{"formula": "monoclinic Ba1 C3 Ca2 N6", "sg": "C2/m", "xc": "DFT (LDA)", "volume [Å³/atom]": 15.3}
{"formula": "Ga2AlSb3", "sg": "I-4m2", "case": "+3.6% uniaxial strain along [100], other dimensions held", "xc": "OFR2", "energy relative to the unstrained cell [meV/atom]": 11.02, "uniaxial stress, positive in tension [GPa]": 3.357}
{"formula": "CoPbF6", "sg": "R-3", "xc": "DFT (r2SCAN)", "lowest optical phonon at the zone centre (negative if imaginary) [cm⁻¹]": 117.8}
{"formula": "cubic Mg1 Sr1 Tl2", "sg": "Fm-3m", "xc": "DFT-PBEsol", "longitudinal speed of sound in a polycrystal [km/s]": 2.687, "transverse speed of sound in a polycrystal [km/s]": 1.388, "elastic Debye temperature [K]": 153.4}
{"formula": "ZrAlSe", "sg": "P4/nmm", "xc": "PET-OMat-S (machine-learned potential)", "lowest optical phonon at the zone centre (negative if imaginary) [cm⁻¹]": 89.37}
{"formula": "tetragonal C1 Si5", "sg": "I-4m2", "case": "(001) in-plane biaxial strain of +2.25%", "xc": "DFT (LDA)", "density of states within about 0.2 eV of the Fermi level [states/eV per atom]": 0.043}
{"formula": "Zr3Ti3C4", "sg": "C2", "xc": "r2SCAN+D3(BJ)-ATM", "density of states within about 0.2 eV of the Fermi level [states/eV per atom]": 0.587}
{"formula": "perovskite KTaO3", "xc": "ωB97X", "theoretical smallest direct gap [eV]": 9.104, "experiment": "smallest direct gap 4.35 eV (single crystal, spectroscopic ellipsometry)"}